trigonal CN5Ti6 (P-31m, trigonal) | PET-MAD-S 1.6 (machine-learned potential) | lowest ω_opt(Γ) (< 0 if imaginary) 227.4 1/cm
monoclinic As2Cu2Ga4S3Se (C2, monoclinic) | r2SCAN+D3(BJ) | computed band gap 0.41 eV
rhombohedral Hg4S2Te3Zn (R3m, rhombohedral) | Stillinger-Weber (force field) | lowest ω_opt(Γ) (< 0 if imaginary) 25.42 1/cm
AlNbO4 (F-43m) | OFR2 (remark: doubtful) | hole conductivity effective mass (directional harmonic mean) 2.340 m₀
Ta2Mn2Ir3Rh (Fmmm) | AM05 | net magnetization 0.71 μB/atom
monoclinic hafnium zirconium platinum selenide (HfZrPtSe6) (Cm, monoclinic) | DD-RSH-CAM | computed band gap 1.22 eV
AuAs3O8 (C2/m) | r2SCAN+rVV10 (remark: doubtful) | hole conductivity effective mass (directional harmonic mean) 3.467 m₀
wurtzite cadmium monoxide, under uniaxial strain of +1% in the [1-100] direction | MACE-MPA-0 (machine-learned potential) | average volume per atom 17.1 A^3/atom [experimental value: unstrained CdO (Fm-3m): volume = 12.94 Å³/atom (diffraction)]
Hf2ZrIr6Pt3 (C2/m), -1.5% biaxial strain in the (001) plane | DFT-LDA | electronic density of states near the Fermi level (within about 0.4 eV) 0.514 states/eV per atom
rhombohedral sodium aluminum lead oxide (NaAlPb2O6) (R3, rhombohedral) | GGA-PBEsol | bulk elastic modulus 113 GPa
Ba2SrS3 (P-3m1) | GGA-PBEsol | average electron effective mass 0.41 m₀
rhombohedral GaIn4NSb4 (R3m, rhombohedral) | r²SCAN | average volume per atom 29.8 A^3/atom
tetragonal AlB2N3 (I-4m2, tetragonal), biaxial ε_∥ = +2.25%, (110) plane | PBEsol on HSE06 bands with spin–orbit coupling | μ_n (directional avg., T = 300 K) 626.7 cm2/V·s | average electron mobility in the strained plane at 300 K 733.0 cm2/V·s | out-of-plane electron mobility at 300 K under in-plane strain 414.2 cm2/V·s | 300 K hole mobility μ_p, avg. over crystal directions 145.9 cm2/V·s | mean in-plane hole mobility at 300 K (plane of strain) 123.3 cm2/V·s | μ_h (300 K, perpendicular to the strained plane) 191.0 cm2/V·s
tetragonal silver indium ditelluride (I-42d, tetragonal), under uniaxial strain of +1.5% in the [110] direction | r2SCAN+rVV10 | total energy per atom referenced to zero strain 0.885 meV/atom | applied uniaxial stress (σ > 0 for tension) 0.566 GPa
BaZnCuSi (R3m) | r²SCAN | ρ_ab (phonon-limited, 300 K) 44.06 μΩ·cm | ρ_c (phonon-limited, 300 K) 162.4 μΩ·cm | electron-phonon coupling strength λ 1.103 | electronic mean free path at T = 300 K 3.770 nm
monoclinic hafnium tin oxide (HfSn3O8) (C2/m, monoclinic) | PET-OMAD-S (machine-learned potential) (remark: without LO-TO splitting) | top zone-centre optical mode 739 1/cm
SnGe (Imm2), +3.38% shear strain between [010] and [100] | GFN1-xTB (tight binding) | total energy per atom referenced to zero strain 2.081 meV/atom | σ_shear 0.698 GPa
MgCd3Hg2S6 (P3m1), +0.8% uniaxial strain along [11-20] | r²SCAN | lowest ω_opt(Γ) (< 0 if imaginary) 20.22 1/cm
cubic vanadium tin germanide (V6SnGe) (Pm-3, cubic) | PET-OMat-S (machine-learned potential) | polycrystalline transverse sound velocity 2.284 km s⁻¹ | Debye temperature derived from elastic moduli 315.6 K
InAlTe2 (I4/mcm) | r²SCAN | hole conductivity effective mass (directional harmonic mean) 0.354 m₀ | Hill shear modulus 12.09 GPa | Young's modulus (Voigt–Reuss–Hill average) 29.31 GPa | ν_H 0.212 | longitudinal wave speed c_L in a polycrystal 2.541 km s⁻¹
orthorhombic Y-Ag-Ga compound Y2AgGa (Amm2, orthorhombic) | HSE03 | average volume per atom 24.5 A^3/atom
AlYO3 (R-3) | WC (remark: doubtful) | average electron effective mass 0.63 m₀
hexagonal tellurium(VI) oxide (P6322, hexagonal) | SG4 | average volume per atom 11.1 A^3/atom [experimental value: TeO3 (R-3c): volume = 11.27 Å³/atom (diffraction)]
trigonal lithium thallium sulfide (LiTlS) (P3m1, trigonal) | r²SCAN | length of lattice vector a 3.975 Å | cell parameter along the c axis 5.403 Å | crystallographic density D_x 5.467 g/cm³ | mean nearest-neighbour distance 2.571 Å | distance from lithium to the closest atom in its first coordination shell 2.389 Å | maximum first-shell Li–neighbour separation r_max 2.389 Å